First-principles data

[LC-ωPBE] AgTaO3 in R3c, using the r²SCAN-relaxed structure: computed band gap = 8.75 eV
[r²SCANh] double perovskite Sr2YTaO6: computed band gap = 5.31 eV; vs experiment: band gap = 4.7 eV (powder, diffuse reflectance)
[HSE06 with spin-orbit coupling] cubic perovskite KTaO3, using the r²SCAN-relaxed structure: computed band gap = 3.44 eV; vs experiment: band gap = 3.5 eV (perovskite, approximate)
[PBE0] RbInS2 in C2/c: computed band gap = 3.91 eV
[LAK] cubic CsSnCl3 in Pm-3m: computed band gap = 1.48 eV; vs experiment: band gap = 2.83 eV (cubic perovskite, powder, 300 K, UV-visible diffuse reflectance)
[MS2] hexagonal CrSi2: computed band gap = 0.81 eV; vs experiment: band gap = 0.35 eV (C40 hexagonal, indirect)
[mTASK] LiFePO4 in Pnma, geometry: r2SCAN+U: computed band gap = 2.43 eV
[HSEsol] Pb7O4(BO3)Br3 in C2/c: computed band gap = 2.68 eV
[HISS] cubic perovskite EuTiO3, using the r²SCAN-relaxed structure: computed band gap = 1.15 eV
[vdW-DF2] In4(P2S6)3 in P2_1/c: computed band gap = 0.94 eV
[DD-RSH-CAM] Ba2SmInTe5 in Cmc2_1, using the r2SCAN-rVV10 relaxed structure (remark: 4f levels left out): computed band gap = 1.60 eV
[HSE06] Fe2TiO4 in Imma: computed band gap = 1.30 eV; vs experiment: Fe2TiO4 (Fd-3m): band gap = 2.2 eV
[HSE06] BaEr2CuO5 in Pnma (remark: 4f levels left out): computed band gap = 3.77 eV
[PBE0] Yb2Ti2O7 in Fd-3m: computed band gap = 4.96 eV
[BLYP] KEuSiS4 in P2_1: computed band gap = 0.00 eV; vs experiment: band gap = 1.72 eV
[optB86b-vdW] orthorhombic Cd2SnO4: computed band gap = 0.50 eV